DFT results

| compound | symmetry | case | measured | functional | remark | result |
|---|---|---|---|---|---|---|
| low-temperature Mn4Al11 | - | +3.6% equibiaxial strain in (100), other strain components zero | - | PET-OMat-S (machine-learned potential) | - | total energy per atom referenced to zero strain 29.47 meV/atom; average in-plane stress (σxx + σyy)/2 (tensile > 0) 8.471 GPa |
| Hf3Ni2Si3 | No. 63 | - | - | PBE | - | density of states within about 0.4 eV of the Fermi energy 0.489 states/eV per atom |
| ordered Ga0.5Al0.5P | No. 160 | - | - | MACE-MPA-0 (machine-learned potential) | - | atomic volume 21 A^3/atom |
| CsW2O6 | No. 227 | - | - | LDA | doubtful: the average over energy may be far from the value at the Fermi level itself, and can even change the other way | density of states within about 0.4 eV of the Fermi energy 0.503 states/eV per atom |
| ordered Sr0.5Ca0.5WS3 | No. 123 | - | - | SevenNet-l3i5 (machine-learned potential) | doubtful: it relaxed to a cell whose proportions differ from the given one's by over 8% | formation enthalpy -0.8 eV atom⁻¹ |
| YNbO4 (yttrium niobate) | No. 65 | - | - | PBE | - | directional harmonic mean hole mass ⟨1/mh*⟩⁻¹ 2.369 m_0; shear modulus (VRH average) 76.03 GPa; Hill-averaged Young's modulus 198.2 GPa; VRH Poisson's ratio 0.303; longitudinal wave velocity of the polycrystalline aggregate 7.303 km/s |
| InGa2AsSb2 | No. 119 | +1% strain applied along the [100] axis | - | r2SCAN | - | c 18.35 Å; volumetric mass density 5.487 g/cc; mean nearest-neighbour distance 2.620 Å; shortest center-to-vertex distance in the In coordination polyhedron 2.785 Å; longest In bond length in the first coordination shell 2.789 Å |
| TiGe3O8 | Immm | on the lattice of TiSi3O8 | - | HSE06 | - | calculated Eg 4.0 eV |
| L12 NiPt3 | Pm-3m | - | - | EAM (force field) | not the ground state | shear modulus (VRH average) 74.23 GPa; Hill-averaged Young's modulus 203.7 GPa; elastic modulus C11 332.8 GPa; elastic modulus C12 231.6 GPa; elastic modulus C44 95.95 GPa |
| InGaO3 | No. 161 | (0001)-plane biaxial strain: -0.8% | - | PET-MAD-S 1.6 (machine-learned potential) | - | total energy per atom referenced to zero strain 1.885 meV/atom; average in-plane stress (σxx + σyy)/2 (tensile > 0) -3.452 GPa |
| WMoS3Se | - | sheet, -1.6% uniaxial strain in its plane, at right angles to a shortest lattice vector | - | LDA | doubtful | electron affinity 4.4 eV |
| Mo3Te | No. 225 | - | - | PW91 | - | atomic volume 17 A^3/atom |
| Sc2Sb2Te3 | R-3m | - | - | PBE+D3(BJ) | - | atomic volume 28 A^3/atom |
| half-Heusler MgCuBi | - | (110)-plane biaxial strain: +2.25% | - | PET-OMAD-S (machine-learned potential) | without LO-TO splitting | highest Γ-point phonon frequency 189 cm^-1 |
| AuCuGa2O4 | P-6m2 | - | - | MACE-MPA-0 (machine-learned potential) | - | atomic volume 12 A^3/atom |
| CoPdPt2Ge2Si2 | I4mm | +0.5% biaxial strain in the (001) plane | - | PBEsol | - | atomic volume 14 A^3/atom |
| HSnPSe3 | - | 2D sheet | - | PBEsol | - | thickness excluding van der Waals radii 5.418 Å; a-axis lattice constant 4.361 Å; length of lattice vector b 9.890 Å; mean first-shell distance at the Se site 2.200 Å |
| PbSi3Ge4 | Amm2 | - | - | revPBE | - | calculated Eg 0.0 eV |
| ordered Ga0.5Al0.5Sb | No. 156 | at 20 gigapascals | - | GW (G0W0 from LDA) | - | calculated Eg 0.9 eV |
| InF3 (indium fluoride) | No. 164 | - | InF3 (hexagonal, R-3c): density = 4.39 g/cm³ (298 K) | PBEsol | doubtful | volumetric mass density 5.539 g/cc; mean nearest-neighbour distance 2.159 Å; a-axis lattice constant 3.787 Å; c 4.148 Å; average distance from the In site to its 8 nearest neighbors 2.201 Å |
| SnWS3Se | No. 156 | - | - | LDA | - | density of states within about 0.2 eV of the Fermi energy 0.276 states/eV per atom |
| CaPbHf2O6 | No. 25 | - | - | SevenNet-l3i5 (machine-learned potential) | without LO-TO splitting | highest Γ-point phonon frequency 743 cm^-1 |
| cubic zirconia | - | - | volume = 10.99 Å³/atom (diffraction) | PBE | - | atomic volume 11 A^3/atom |
| LaTiAl2O6 | I-42m | at 1.5 GPa | - | PBE+U | - | magnetization M 0.1 μB/atom |